DFT results

When Zn2HgCdTe4 (#8) (+1% biaxial strain in the (001) plane) is calculated with HSE06@PBE, the calculated smallest direct gap is 1.005 eV.
When AlIn3YN5 (#160) is calculated with optB86b-vdW, the calculated smallest direct gap is 0.388 eV.
When CsK5As2 (P3m1) (on the lattice of CsK5P2) is calculated with DFT-HSE06, the calculated smallest direct gap is 0.884 eV.
We ran GW (G₀W₀@PBE) on MgGa2O4 (magnesium gallate) (#62) and found that its calculated smallest direct gap is 4.985 eV.
When HfAl2BaO6 (#123) is calculated with DSH, the calculated smallest direct gap is 4.741 eV.
When Sn2MgSrO6 (#146) (on the lattice of MgCdSn2O6) is calculated with mBJ, the calculated smallest direct gap is 4.777 eV.
We ran DFT-HSE06 on CdZn3O4 (R-3m) and found that its calculated smallest direct gap is 1.949 eV and its median optical transition energy is 9.064 eV. Experiment gives CdZn3O4 (alloy, P63mc) a band gap of 2.46 eV (film, near-band-edge luminescence).
When Ba3SSe2 (#164) (+2% biaxial strain in the (11-20) plane, other dimensions held) is calculated with evGW0@PBEsol, the calculated smallest direct gap is 3.776 eV.
When PH4Br (P4/nmm) is calculated with DD-RSH-CAM, the calculated smallest direct gap is 6.522 eV.
When ZrMgLiNaSe4 (#10) (-1.5% uniaxial strain along [100], other dimensions held) is calculated with revPBE0, the calculated smallest direct gap is 1.996 eV.
When SnTi2Cd2O8 (#12) is calculated with LC-ωPBE, the calculated smallest direct gap is 10.07 eV.
We ran HLE16 on Zn3Be2S3Te2 (#160) (+3.6% shear strain between [0001] and [1-100]) and found that its calculated smallest direct gap is 1.668 eV.